First-principles data

SnCd$_2$GeN$_4$ (space group Pmn2$_1$, orthorhombic); hybrid DFT (HSE06); theoretical VBM–CBM gap: 1.00 eV
Ra4HfO6 (space group R-3c); hybrid DFT (HSE06); theoretical VBM–CBM gap: 3.72 eV
GaSc$_{15}$Mg$_8$O$_{32}$ (space group R$\bar{3}$m, rhombohedral); r2SCAN0; theoretical VBM–CBM gap: 7.01 eV
Hf$_5$N$_4$ (space group R$\bar{3}$m, rhombohedral); hybrid DFT (HSE06); theoretical VBM–CBM gap: 0.00 eV
monoclinic ZrLi$_2$O$_3$, NSP calculation; DFT (r2SCAN); theoretical VBM–CBM gap: 4.47 eV [experiment: ZrLi2O3 (C2/c): smallest direct gap 5.5 eV (powder, UV-vis diffuse reflectance)]
WSb$_2$O$_6$ (space group C2/m, monoclinic); hybrid DFT (HSE06); theoretical VBM–CBM gap: 2.52 eV [experiment: WSb2O6 (P-1): band gap 2.42 eV (nanostructure, UV-vis absorption edge of a suspension)]
Ag$_3$SbSe$_4$ (space group I$\bar{4}$2m, tetragonal); hybrid DFT (HSE06); theoretical VBM–CBM gap: 0.51 eV
Y5AuTe4 (space group I4/m); hybrid DFT (HSE06); theoretical VBM–CBM gap: 0.00 eV
Be$_2$MgN$_2$ (space group P$\bar{3}$m1, trigonal); hybrid DFT (HSE06); theoretical VBM–CBM gap: 5.41 eV
AlK$_3$O$_3$ (space group C2/m, monoclinic); DFT (r2SCAN); theoretical VBM–CBM gap: 3.66 eV
GaTi$_4$N$_2$ (space group P6$_3$/mmc, hexagonal); DFT (r2SCAN); theoretical VBM–CBM gap: 0.00 eV
B1 MgTe; hybrid DFT (HSE06); theoretical VBM–CBM gap: 1.07 eV [experiment: MgTe (phase not stated): band gap 3.49 eV]
SnHfO$_4$ (space group Cmmm, orthorhombic); r2SCANh; theoretical VBM–CBM gap: 4.01 eV
AlIn$_2$N$_3$ (space group Cmc2$_1$, orthorhombic); hybrid DFT (HSE06); theoretical VBM–CBM gap: 2.07 eV
PdCs$_3$Br$_5$ (space group P4/mbm, tetragonal); r2SCAN+rVV10; theoretical VBM–CBM gap: 1.86 eV
Al$_2$InN$_3$ (space group Cmc2$_1$, orthorhombic); HSEsol; theoretical VBM–CBM gap: 3.61 eV